{"compound": "Pd3Au4Cu", "space_group": "C2/m", "system": "neutral Pd vacancy (next to 8 Au and 4 Pd), 32-atom cell, from the pure elements", "method": "DFT-r2SCAN", "formation energy [eV]": 0.9}
{"compound": "O2I", "space_group": "P21/c", "system": "neutral O vacancy (site 4 of 4), 24-atom cell, O-rich", "method": "r2SCAN+D3(BJ)", "formation energy [eV]": 1.2}
{"compound": "potassium hexafluoroplatinate(V)", "space_group": "R-3m, No. 166", "method": "DFT-PBEsol", "E_f [eV per atom]": -1.8}
{"compound": "Cr3Si-type Nb3Pt", "system": "Al_Nb, substituted fraction x = 1/24", "method": "DFT-PBEsol", "electronic DOS in a window of about ±0.4 eV centered on the Fermi energy [states/eV per atom]": 0.989}
{"compound": "LaRhScSi2", "space_group": "I-4m2, No. 119", "method": "DFT-r2SCAN", "electronic DOS in a window of about ±0.4 eV centered on the Fermi energy [states/eV per atom]": 0.416}
{"compound": "Nb2Sn2Te3S3Se2", "space_group": "Cm", "method": "r2SCAN+rVV10", "mean S NN distance [Å]": 2.386, "mean Te NN distance [Å]": 2.803}
{"compound": "Ga4Rh", "space_group": "P-42_1c, No. 114", "method": "rSCAN", "electronic DOS in a window of about ±0.2 eV centered on the Fermi energy [states/eV per atom]": 0.258}
{"compound": "BMg2Pd2Pt4", "space_group": "I4/mmm, No. 139", "system": "(101) surface, slab thickness = 13.9 Å", "method": "DFT-r2SCAN", "remark": "doubtful", "electronic DOS in a window of about ±0.2 eV centered on the Fermi energy [states/eV per atom]": 0.449}
{"compound": "AgPdZr", "space_group": "I4mm, No. 107", "system": "(110) surface, slab thickness = 12.3 Å", "method": "DFT-r2SCAN", "mean nearest-neighbor separation [Å]": 2.764, "distance between the top and bottom atomic planes of the slab [Å]": 9.939, "shortest nearest-neighbor distance [Å]": 2.671}
{"compound": "As3Sc2Ti", "space_group": "I4/mmm, No. 139", "system": "(110) surface, slab thickness = 5.3 Å", "method": "WC", "electronic DOS in a window of about ±0.2 eV centered on the Fermi energy [states/eV per atom]": 0.429}
{"compound": "Cu2CrS4", "space_group": "P-42m", "system": "sheet, 2 layers", "method": "HISS", "calculated minimum vertical band gap [eV]": 1.719}
{"compound": "MoZnInF6", "space_group": "P312", "system": "neutral Zn interstitial, 27-atom cell", "method": "DFT (LDA)", "total spin magnetic moment of the cell [Bohr magnetons]": 9, "maximum local spin moment [Bohr magnetons]": 2.375}
{"compound": "In4SSe3", "space_group": "Imm2, No. 44", "system": "Sb_Se (site 1 of 3), substituted fraction x = 1/12", "method": "r2SCAN+D3(BJ)", "total spin magnetic moment of the cell [Bohr magnetons]": 0.926, "maximum local spin moment [Bohr magnetons]": 0.223}
{"compound": "Hf3Zn2", "space_group": "P4/mmm, No. 123", "system": "(101) surface, slab thickness = 12.7 Å", "method": "optPBE-vdW", "remark": "doubtful: it includes the strain energy of another functional's geometry", "surface energy γ [J m⁻²]": 1.9}
{"compound": "Ge3Ir4La2Si", "space_group": "C222, No. 21", "system": "Ga_Ge (4-fold site), substituted fraction x = 1/9", "method": "TPSS", "electronic DOS in a window of about ±0.4 eV centered on the Fermi energy [states/eV per atom]": 0.549}
{"compound": "Ba2Au4SiGeS4Se4", "space_group": "P2", "method": "DFT-HSE06", "volume [Å³/atom]": 27}
{"compound": "Ti3Rh", "space_group": "Cmcm", "method": "PBEsol+DMFT", "calculated band gap [eV]": 0.0}
{"compound": "Nb2Ru6TaTi3", "space_group": "P-3m1, No. 164", "system": "(10-10) surface, slab thickness = 3.8 Å", "method": "HISS", "calculated band gap [eV]": 0.0}
{"compound": "B2BaIrRh", "space_group": "I-4m2, No. 119", "system": "S_B, substituted fraction x = 1/10", "method": "optB88-vdW", "electronic DOS in a window of about ±0.4 eV centered on the Fermi energy [states/eV per atom]": 0.311}
{"compound": "In5GaAs2Sb4", "space_group": "Pm", "method": "DFT-r2SCAN", "electronic DOS in a window of about ±0.4 eV centered on the Fermi energy [states/eV per atom]": 0.487}
{"compound": "AgPt8", "space_group": "I4/mmm, No. 139", "system": "(100) surface, slab thickness = 5.0 Å", "method": "DFT-r2SCAN", "electronic DOS in a window of about ±0.2 eV centered on the Fermi energy [states/eV per atom]": 1.305}
{"compound": "S5SeTeZn7", "space_group": "R3m, No. 160", "system": "neutral V_Zn (site 6 of 7), periodic cell with 42 atoms", "method": "DFT-r2SCAN", "calculated largest Eg near the Fermi energy [eV]": 1.385, "calculated HOMO-LUMO gap [eV]": 0.000}
{"compound": "Bi4MgRh2", "space_group": "R-3m, No. 166", "method": "rev-vdW-DF2", "electronic DOS in a window of about ±0.4 eV centered on the Fermi energy [states/eV per atom]": 0.542}
{"compound": "GaMn8Zr3", "space_group": "P3m1, No. 156", "system": "neutral V_Zr (next to 1 Ga, 12 Mn and 3 Zr), 36-atom supercell, referenced to the pure elements", "method": "DFT-r2SCAN", "remark": "doubtful: it includes the strain energy of another functional's geometry", "formation energy [eV]": 1.4}
{"compound": "α-uranium trioxide", "space_group": "P-3m1, No. 164", "system": "neutral V_U, periodic cell with 36 atoms", "method": "DD-r2SCANH", "remark": "doubtful", "calculated largest Eg near the Fermi energy [eV]": 2.172, "experiment": "UO3 (P-3m1): band gap = 2.26 eV (film, UV-vis spectroscopy)"}
{"compound": "B-tantalum pentoxide", "system": "(001) surface, slab thickness = 10.7 Å", "method": "DFT-HSE06", "calculated band gap [eV]": 4.4, "experiment": "bulk Ta2O5 (phase not stated): band gap = 4.0 eV"}
{"compound": "SrAgCu", "system": "(11-20) film, about 11 Å thick", "method": "v2-sregTM", "remark": "doubtful", "electronic DOS in a window of about ±0.2 eV centered on the Fermi energy [states/eV per atom]": 0.420}
{"compound": "S4TaW", "space_group": "Pmmn, No. 59", "method": "r2SCAN+D3(BJ)", "electronic DOS in a window of about ±0.4 eV centered on the Fermi energy [states/eV per atom]": 0.394}
{"compound": "CsNaHgTe2", "space_group": "I-4m2", "method": "WC", "volume [Å³/atom]": 35}
{"compound": "Al3In4P5Sb2", "space_group": "Cm, No. 8", "system": "neutral V_Al (site 3 of 3), periodic cell with 42 atoms", "method": "DFT-PBEsol", "remark": "doubtful", "total spin magnetic moment of the cell [Bohr magnetons]": 0.179, "maximum local spin moment [Bohr magnetons]": 0.016}
{"compound": "N8Y5Zr3", "space_group": "R-3m, No. 166", "system": "neutral V_Zr, 32-atom supercell, referenced to the pure elements", "method": "DFT-r2SCAN", "formation energy [eV]": 5.3}
{"compound": "CHfTeZr", "space_group": "P-3m1, No. 164", "system": "neutral Hf_Zr, periodic cell with 32 atoms", "method": "DFT-r2SCAN", "mean outward relaxation of the nearest neighbours around the defect [Å]": -0.031, "largest displacement of a host atom [Å]": 0.032}